First-principles data

In experiments on bulk In3PAs2 (alloy, F-43m), the band gap is 0.7 eV (0 K, transmission edge and photoluminescence). DFT-HSE06 predicts that orthorhombic In₃PAs₂(100) (space group Imm2, No. 44) (6.4 Å thick) has a computed smallest direct gap of 1.513 eV.
rev-vdW-DF2 predicts that orthorhombic BN (space group Fmm2, No. 42) has a lattice constant a of 2.512 Å, a lattice constant b of 6.555 Å and a lattice constant c of 4.344 Å.